Formula, Space group, System, Theory, Remark, Result, measured
Ca3Zn3BiP2H3, R3, -, PBEsol+D3, -, E_f -0.65 eV per atom, -
ZrLiNaF6, #149, -, r2SCAN, -, theoretical density 3.284 g/cc; mean distance to the closest neighbouring atom 2.052 angstrom; unit-cell edge length a 5.293 angstrom; length of lattice vector c 4.901 angstrom; Na-site bond length averaged over the 6 nearest neighbours 2.326 angstrom, -
CaLa2CrO6, R-3, -, r2SCAN, "doubtful: the run may have ended in a false, metastable or unconverged electronic or spin state", electronic density of states near the Fermi level (within about 0.2 eV) 0.525 states/eV per atom; degree of spin polarisation around EF 100 %, -
IrZrGe, #187, -, HSE06, -, lowest q = 0 optical phonon frequency ν_opt (minus sign if imaginary) 121.0 1/cm, -
LuCaSeS, #160, -, r2SCAN+SOC, -, volume per atom 22.2 Å³ per atom, -
ordered Cd0.75Hg0.25S0.5Se0.5, #160, shear strain of +1.12% between the [0001] and [11-20] directions, HSE06, -, lowest q = 0 optical phonon frequency ν_opt (minus sign if imaginary) 24.26 1/cm, -
Zn2Sr, #129, keeping the SrAl2 lattice, PBEsol, doubtful: two programs disagree under PBEsol, (ρλ)_c 41.52 10⁻¹⁶ Ω m², -
AuLa2, #164, keeping the La2Ir lattice, HSE06, -, lowest q = 0 optical phonon frequency ν_opt (minus sign if imaginary) 25.29 1/cm, -
Au3WMg2, #123, -, MACE-MPA-0 (machine-learned potential), -, shear modulus (VRH average) 44.19 GPa; modulus of elasticity (Hill average) 118.4 GPa; C11 173.8 GPa; C12 90.99 GPa; C13 108.3 GPa; C33 143.0 GPa, -
InPO4, #82, -, B1WC, -, volume per atom 17.7 Å³ per atom, InPO4 (Cmcm): volume = 11.75 Å³/atom (diffraction)
ordered CaMg0.5Cd0.5O2, #65, -, r2SCAN, -, volume per atom 12.5 Å³ per atom, -
AlInMgSe4, #82, +1.5% (110) biaxial strain, r2SCAN, without LO-TO splitting, ω_max(Γ) 360 1/cm, -
Al2Mg2O5, #46, -, r2SCAN+D3(BJ), -, calculated lowest direct bandgap 4.259 eV, -
AlZnPd4Zr2, #164, -, r2SCAN, -, volume per atom 17.0 Å³ per atom, -
InCuGeTe3Se, #1, -, HSE06, -, volume per atom 29.8 Å³ per atom, -
chalcopyrite AgGaS2, I-42d, +1.2% uniaxial strain along [110], r2SCAN, -, calculated band gap Eg 1.57 eV, unstrained AgGaS2 (I-42d): band gap = 2.56 eV